First-principles data

rhombohedral BaAl2PbO6 (R-3) was studied in DFT (LDA), where its volume per atom equals 14 Å3/atom.
L12 VPd3 (under biaxial strain of -1% in the (001) plane) was studied in r²SCAN-L, where its volume per atom equals 15 Å3/atom. As measured, unstrained VPd3 (I4/mmm) has a volume of 14.34 Å³/atom (diffraction).
Within DFT-PBEsol, orthorhombic Re3Ru (Imm2) (uniaxial [001] strain of -2.4%) is found to have an electronic density of states near the Fermi level (within about 0.2 eV) of 0.729 states/eV per atom, an average vF of 5.015 10⁵ m/s, an E(ε) − E(0) of 14.33 meV atom⁻¹ and a uniaxial normal stress (compression negative) of -13.39 GPa.
Within MVS, tetragonal cadmium telluride (CdTe) (P4_2/mnm) ([001], [110] shear strain component = +1.12%) is found to have a computed band gap of 2.4 eV. As measured, unstrained CdTe (phase not stated) has a band gap of 1.44 eV (298 K, one of two polymorphs).
Fe3AlN4 (R3m) (-1.2% biaxial strain in the (0001) plane) was studied in DFT-PBEsol, where its lattice parameter a equals 2.973 angstrom, its c equals 29.61 angstrom, its mass per unit volume equals 5.506 g/cc, its average nearest-neighbor distance equals 1.804 angstrom, its minimum distance from Al to its nearest neighbors equals 1.819 angstrom and its longest Al bond length in the first coordination shell equals 1.918 angstrom.
Within DFT-PBEsol, tetragonal LiAgIn2Se4 (I-4) (under biaxial strain of +1% in the (100) plane) is found to have a computed band gap of 0.7 eV.
Within DFT (LDA), cubic NiFe (Pm-3m) is found to have a magnetic moment of 1.7 Bohr magnetons per atom. Measurements on NiFe (alloy, Fm-3m) find a saturation moment per atom of 1.64 μB (magnetic induction).
Within PET-OMAD-S (machine-learned potential), rhombohedral In4GaAs4Sb (R3m) is found to have a formation energy per atom of -0.2 eV per atom.